DFT results

r2SCAN meta-GGA predicts that Ru(Co) (8-fold site) in Sc3TaCo4 in P4/mmm (on 1 of 16 sublattice sites) has an average DOS within approximately ±0.4 eV of the Fermi level of 0.445 states/eV per atom, a spin polarization near EF of 48.40 %, a net spin magnetic moment per cell of 8.539 Bohr magnetons and a maximum site-projected spin moment of 1.288 Bohr magnetons.
HSE06 hybrid DFT gives the (010) surface of Rb4Hg2O in C2/m (10.6 Å film) a WF of 1.94 eV.
rMS-RPBEl predicts that Ga4PBiSb2 in P-42m has a ΔEf of -0.10 eV per atom.
GGA-PBEsol predicts that In2Ga2STe3 in R3m has an average DOS within approximately ±0.2 eV of the Fermi level of 0.355 states/eV per atom, a shear modulus (VRH average) of 20.59 GPa, a modulus of elasticity (Hill average) of 54.26 GPa, an elastic constant C11 of 81.00 GPa, an elastic constant C12 of 37.68 GPa and an elastic constant C13 of 36.72 GPa.
GGA-PBEsol gives a neutral Ga vacancy (site 2 of 3) in YCu6Ga6 in C2/m (26-atom cell, from the pure elements) a formation energy E_f of 1.63 eV.
HSE06 hybrid DFT predicts that a 2D form of CrPd2O6 in C2/m (3L) (remark: doubtful) has a WF of 8.51 eV.
r2SCAN meta-GGA gives a (110)-oriented Mg3PtPd2 surface in P4/mmm (film thickness 12.7 Å) an average DOS within approximately ±0.2 eV of the Fermi level of 0.397 states/eV per atom.
HISS predicts that a neutral Cl vacancy (2-fold site) in FeCl4 in Cmmm (40-atom cell) has a computed occupied-unoccupied gap of 0.239 eV, a net spin magnetic moment per cell of 1 Bohr magnetons and a maximum site-projected spin moment of 4.063 Bohr magnetons.
r2SCAN meta-GGA predicts that Zr3TaCr8 in Cm has an a of 8.634 angstrom, a cell parameter along the b axis of 4.986 angstrom and a cell length c of 8.641 angstrom.
r2SCAN meta-GGA gives the (11-20) surface of CaYPt4Sn2 in P-6m2 (6.8 Å film) a mean nearest-neighbour distance of 2.740 angstrom, an extent of the slab's atomic coordinates along the surface normal of 4.866 angstrom and a minimum distance between any two atoms of 2.647 angstrom.
PBEsol+DMFT predicts that V(Ir)^{0} (next to 4 Ga, 4 Ir and 4 Mn) in Mn3Ir4Ga in Pmmm (supercell of 32 atoms) has a largest long-lived d-shell local moment in the paramagnetic state of 3.054 Bohr magnetons and a largest instantaneous d-shell moment m_inst of 3.346 Bohr magnetons.
PET-OMat-S (machine-learned potential) gives AgAl in Pm-3m a mean atomic volume of 16.7 Å3/atom. When AgAl (R-3m) is measured, the volume is 17.18 Å³/atom (diffraction).